optB88-vdW run on tetragonal AgInS₂ finished: volume = 25.1 Å³/atom; vs experiment: volume = 24.16 Å³/atom (diffraction)
HSEsol run on hexagonal Co₂Al₅ [P6₃/mmc, #194] finished: volume = 13.1 Å³/atom; vs experiment: volume = 13.67 Å³/atom (diffraction)
optB88-vdW run on Ca3Al2Si3O12 [Ia-3d] finished: calculated least direct gap = 5.19 eV
DD-RSH-CAM with spin-orbit coupling run on cubic BeTe [F-43m, #216], at the r2SCAN geometry finished: calculated band gap = 2.64 eV; vs experiment: band gap = 2.8 eV (indirect)
r2SCAN0 run on KV2O4(IO3)3 [Ima2], on the r2SCAN structure finished: calculated least direct gap = 3.72 eV
BLYP run on tetragonal Mn₂Sb finished: spin moment of Mn = 3.49 μB; vs experiment: ordered moment = 3.87 μB (Cu2Sb type, for Mn, Mn II site)
r2SCANh run on orthorhombic CsPbBr₃ finished: lattice constant a = 8.454 Å, lattice constant b = 11.804 Å, lattice constant c = 8.128 Å; vs experiment: a = 5.874 Å (perovskite, on the paper's own axes)
DFT-PBE run on tetragonal Re₂Al [I4/mmm, #139] finished: formation energy = -0.25 eV/atom
PBE0 run on B1 LiCl, at the r2SCAN geometry finished: calculated band gap = 8.50 eV; vs experiment: band gap = 9.5 eV (NaCl structure, approximate value)
r2SCAN-L run on cubic spinel Ge₃N₄ finished: lattice constant a = 8.249 Å; vs experiment: a = 8.213 Å (γ, spinel)
vdW-DF2 run on hexagonal Y₅Si₃ [P6₃/mcm, #193] finished: formation energy = -0.61 eV/atom
MS2 run on MnGeP2 [I-42d] finished: lattice constant a = 5.554 Å, lattice constant c = 10.531 Å
rVV10 run on ilmenite NiTiO₃ (remark: without LO-TO splitting) finished: highest zone-center phonon frequency = 650 cm-1; vs experiment: highest zone-centre phonon = 705 cm⁻¹ (powder, Raman spectroscopy)
AM05 run on C14 ScMn₂ finished: net magnetic moment = 0.00 μB/atom
revPBE+D3 run on Co2TiGa [Fm-3m] finished: net magnetic moment = 0.25 μB/atom; vs experiment: saturation moment per atom = 0.205 μB (L2_1)
HSEsol run on half-Heusler MnIrSn finished: spin moment of Mn = 4.14 μB
rev-vdW-DF2 run on orthorhombic Ba₂InSbSe₅ [Cmc2₁, #36] finished: volume = 30.0 Å³/atom; vs experiment: volume = 29.56 Å³/atom (153 K, diffraction)
B3LYP run on orthorhombic CoB [Pnma, #62] finished: net magnetic moment = 0.00 μB/atom
r2SCAN with independent particles and G0W0's gap, where absorption reaches 1 per μm run on rock salt RbF [Fm-3m, #225], at the r2SCAN geometry (remark: by direct transitions alone, 0.11 eV above the indirect gap) finished: calculated optical gap = 9.98 eV; vs experiment: optical gap = 9.5 eV (lowest absorption peak)
BEEF-vdW run on ErAu [Pm-3m] finished: formation energy = -0.85 eV/atom
DFT-r2SCAN run on weissbergite (TlSbS₂) [P-1, #2], at the r2SCAN+D4 geometry finished: electronic permittivity = 8.54; vs experiment: electronic permittivity = 10.732 (300 K, refractive index dispersion)
LAK run on rock salt BaS [Fm-3m, #225] finished: isotropic shear modulus = 26.7 GPa, isotropic Young's modulus = 67.0 GPa, isotropic Poisson's ratio = 0.256, elastic constant C11 = 99.4 GPa, elastic constant C12 = 19.0 GPa, elastic constant C13 = 19.0 GPa
MS2 run on uvarovite garnet Ca₃Cr₂Si₃O₁₂ finished: isotropic shear modulus = 93.6 GPa, isotropic Young's modulus = 235 GPa, isotropic Poisson's ratio = 0.254, elastic constant C11 = 305 GPa, elastic constant C12 = 86.1 GPa, elastic constant C13 = 86.1 GPa; vs experiment: shear modulus = 92 GPa (uvarovite garnet), C11 = 304 GPa (uvarovite, garnet, single crystal, 298 K), C12 = 91 GPa (uvarovite, garnet, single crystal, 298 K)
SCAN run on triclinic K₂B₄O₇ [P-1, #2] finished: formation energy = -2.60 eV/atom; vs experiment: K2B4O7 (phase not stated): formation enthalpy = -3326.3 kJ/mol (298 K)
SCAN run on pyrite-type RhSe₂ [Pa-3, #205] finished: volume = 18.2 Å³/atom; vs experiment: volume = 17.84 Å³/atom (diffraction)
HSEsol run on cubic Bi₄Ge₃O₁₂ [I-43d, #220] finished: bulk modulus = 58 GPa
revPBE run on LiBaB9O15 [R-3c] finished: lattice constant a = 11.293 Å, lattice constant c = 17.364 Å; vs experiment: a = 10.964, c = 17.033 Å (293 K, diffraction)
DFT (LDA) run on tetragonal V₅Ge₃ [I4/mcm, #140] finished: net magnetic moment = 0.00 μB/atom
revTPSS run on monoclinic Pb₂O₃ [P2₁/c, #14] finished: volume = 15.7 Å³/atom; vs experiment: volume = 15.28 Å³/atom (diffraction)
rVV10 run on η-TiNi₃ [P6₃/mmc, #194] finished: volume = 11.9 Å³/atom; vs experiment: volume = 11.67 Å³/atom (diffraction)
HLE17 run on orthorhombic RbCuZrSe₃ [Cmcm, #63], structure relaxed with r2SCAN+rVV10 finished: calculated band gap = 0.61 eV; vs experiment: band gap = 0.95 eV (diffuse reflectance)
r2SCAN+D4 run on C15 CaAl₂ finished: lattice constant a = 7.958 Å; vs experiment: a = 8.02 Å (C15 Laves)